Calculated properties

crystal  space group  case  functional  remark  result  expt.
monoclinic Cu2ZnSiTeSe3  Cm, #8  zirconium substitutional on copper  the study of a defect (r²SCAN, against HSE06's band edges)  -  ΔE_f of the defect at midgap under optimal growth conditions for its formation 3.80 eV  -
Y4SnN3  P63/mmc  -  r²SCAN  -  atomic volume 17.6 Å^3/atom  -
tetragonal KAgSe  P4/nmm, #129  neutral silver vacancy defect, Ag-rich  r²SCAN+rVV10  -  defect formation enthalpy ΔH_f 0.68 eV  -
orthorhombic Na2GdCl5  Pnma, #62  -  r²SCAN  -  atomic volume 23.7 Å^3/atom  -
monoclinic scandium monosilicate (Sc2SiO5)  C2/c, #15  -  HSE06, of the electrons alone, at long wavelengths  -  birefringence δ 0.035; refractive index 1.811  Sc2SiO5 (monoclinic C2/c): refractive index 1.84 (single crystal, middle principal value)
YFe10Si2  C2/m  -  r²SCAN  -  average surface energy γ_avg of the Wulff particle 2.083 J/m^2; relative area of the most exposed facet family in the Wulff construction 27 %; flatness of the equilibrium crystal habit 1.01; elongation ratio of the Wulff shape 1.04; sphericity of the Wulff shape 0.96; formation energy of a 5-nanometer particle 0.026 eV atom⁻¹  -
monoclinic tetrafluorobenzoquinone (C6O2F4)  P2_1/c, #14  phosphorus substitutional on oxygen  r²SCAN+rVV10, against HSE06's band edges  -  donor CTL below the CB minimum 2.37 eV; acceptor level above the VBM 2.71 eV; depth ΔE of the deepest defect level from the closer of E_c and E_v 0.36 eV  -
rhombohedral KZn4As2P  R-3m, #166  -  r²SCAN+rVV10  -  shear modulus G 32 GPa; Young's modulus 80 GPa  -
orthorhombic HoThCo4  Pmmm, #47  -  r²SCAN  4f moments left out  net magnetic moment μ 0.00 μB/atom  -
rhombohedral dimolybdenum trioxide (Mo2O3)  R-3c, #167  -  r²SCAN+U  -  average linear thermal expansivity at T = 300 K from a full QHA calculation with r2SCAN+U 3.4 10⁻⁶/K; percentage of the positive CTE contribution offset by negative-Grüneisen modes at 300 K (r2SCAN+U) 12 %  -
orthorhombic HfGa  Pnma, #62  -  GGA-PBEsol  -  shear modulus G 83 GPa; Young's modulus 207 GPa  -
rhombohedral CaPb3Te4  R-3m, #166  -  r²SCAN  -  atomic volume 34.5 Å^3/atom  -
TiTa2C3  Immm  (103) surface  r²SCAN  -  electron work function 3.55 eV  -
tetragonal Cu2InAlS4  I-42m, #121  -  the study of doping limits (r²SCAN, against HSE06's band edges)  -  n-type doping limit below the CBM 0.23 eV; p-type Fermi level limit above E_v -0.20 eV  -
hexagonal LiTaO2  P6_3/mmc, #194  -  r²SCAN for the defects, against the other code's G0W0 band edges  -  E_CBM(G0W0) − E_F at the n-type doping limit 1.18 eV  -
CdIn3AsTe4  P1  neutral Te vacancy  r²SCAN+rVV10  -  total magnetic moment change ΔM upon vacancy formation 0.00 Bohr magnetons  -
hexagonal YPt2Sn  P6_3/mmc, #194  neutral yttrium vacancy defect  r²SCAN  -  total magnetic moment change ΔM upon vacancy formation 0.00 Bohr magnetons  -
orthorhombic CrPt5  Cmmm, #65  -  r²SCAN  -  shear modulus G 80 GPa; Young's modulus 216 GPa  -
rhombohedral Ca2Al3Si  R-3m, #166  (02-21) surface plane  r²SCAN  -  surface formation energy 0.96 J/m^2  -
rhombohedral cobaltous carbonate (CoCO3)  R-3c, #167  -  r²SCAN+U  -  bulk modulus B 134 GPa  bulk modulus 125 GPa (calcite structure, powder, 300 K, high-pressure energy-dispersive XRD)
hexagonal Nb2Fe3Co  P6_3/mmc, #194  -  r²SCAN  the magnetic order is undecided  net magnetic moment μ 1.47 μB/atom  -
cubic TiV2O4  Fd-3m, #227  -  HSE  -  net magnetic moment μ 0.00 μB/atom  -
Nd5GaBi3  P63/mcm  (11-20) surface  r²SCAN+rVV10  -  electron work function 3.45 eV  -
monoclinic Pd5B2  C2/c, #15  (100) surface plane  r²SCAN  on (100), O next to B, H to Pd  activation barrier E_a for H2O(ads) dissociation calculated with the r2SCAN functional 0.67 eV; r²SCAN barrier height E_b for dissociative chemisorption of gaseous H2O 0.11 eV; H2O dissociated-state energy with the fragments next to each other (r2SCAN meta-GGA) -1.13 eV; DFT-r2SCAN transition-state energy for bond cleavage in H2O 0.11 eV  -
triclinic Hg7Cd8TaTe8Se8  P1, #1  -  r²SCAN+rVV10  -  density 6.78 g/cm^3; energy relative to the most stable decomposition products 139 meV per atom; atomization energy per atom 2.40 eV atom⁻¹; DOS at E_F 0.13 per eV per atom  -
rhombohedral SnSb2Te4  R3m, #160  -  r²SCAN+rVV10  -  shear modulus G 20 GPa; Young's modulus 50 GPa  -
monoclinic La3Au7Ge4  C2/m, #12  (100) surface plane  r²SCAN  on (100), with the saddle 0.03 eV below the gas  r²SCAN barrier height E_b for dissociative chemisorption of gaseous NH3 0.00 eV  -
InV3O9  C2/c  -  r²SCAN  -  density 3.14 g/cm^3; energy relative to the most stable decomposition products 2 meV per atom; atomization energy per atom 5.61 eV atom⁻¹  -
tetragonal ThP2S6  P4_2/m, #84  -  HSE  -  computed band-gap energy 3.48 eV  -
clinopyroxene CaCoGe2O6  -  -  HSE  -  computed E_g^dir 3.34 eV  -
tetragonal Ba2HfS4  I4/mmm, #139  -  r²SCAN+rVV10  -  formation energy -2.26 eV atom⁻¹  -
tetragonal Ho2MgGe2  P4/mbm, #127  (100) surface plane  r²SCAN  -  surface formation energy 1.30 J/m^2  -